Crystal  Symmetry  Case  experiment  Theory  Volume [Å³/atom]
COTe  R3m  -  -  r2SCAN+rVV10  26
rhombohedral ordered Mg0.2Cd0.8S0.6Te0.4  R3m  uniaxial [0001] strain of -1.5%  -  DFT-HSE06  29
tetragonal CHN  I4mm  P = 1 GPa  -  rVV10  11
C5Ge4Si7  Pm  -  -  DFT-PBEsol  14
cubic Na3Zn  Fm-3m  -  -  DFT-r2SCAN  27
monoclinic MnGeSe4  C2/m  -  -  rVV10  22
trigonal Rb3ClBr2  P-3m1  -  -  HSEsol+SOC  38
orthorhombic RhPd5  Cmmm  -  -  PET-OMat-S (machine-learned potential)  15
NbPt2Co  P4/mmm  -  -  SCAN+rVV10  14
BaMo2O4  I41/amd  -  -  DFT-PBEsol  14
cubic Hf2CoMg  F-43m  -  -  PET-OMat-S (machine-learned potential)  18
Mn2B  I4/mcm  +1.5% biaxial strain in the (001) plane  unstrained Mn2B (I4/mcm): volume 9.29 Å³/atom (diffraction)  DFT-r2SCAN  9
tetragonal Pt3Ni3GeSi2  I-4m2  P = 8 GPa  -  DFT-PBEsol  14
tetragonal Zr4AuIn3  P4/mmm  -  -  optPBE-vdW  22
orthorhombic Ag2PdSe2  Cmc21  -  -  DFT-PBEsol  19
trigonal NiAl4  P3121  -  -  DFT-r2SCAN  16
orthorhombic ordered Cd0.5Mg0.5Se0.5Te0.5  Pmn21  -  -  DFT-PBEsol  30
hexagonal TiTaAl  P63/mmc  -  -  DFT-r2SCAN  17
monoclinic CaBiSe2Br  C2/m  -  -  MACE-MPA-0+D3(BJ) (machine-learned potential)  29
tetragonal V3In  P4/mmm  -  -  DFT-PBEsol  15
Hg2GaBi5  Cm  -  -  DFT-PBEsol  28
tetragonal Cs3TlF6  I4/mmm  -  volume 22.22 Å³/atom (diffraction)  DFT-PBEsol  24
tetragonal ordered Mg0.5Zn0.5PbS2  I-4  P = 2 GPa  -  PET-OMAD-S (machine-learned potential)  22
monoclinic HgPbZn8Se6Te4  C2  -  -  PET-OMat-S (machine-learned potential)  28